GGA-PBE predicts that SnGeSi6O16 in C2 has an electron band mass of 0.87 m_e.
HSE06@PBE gives a sheet of PbBr2 in P63mc (1 layer) a calculated min. direct gap of 4.029 eV. Measurements on bulk PbBr2 (Pnma) find a band gap of 4.1 eV (8 K, two-photon excitation spectroscopy).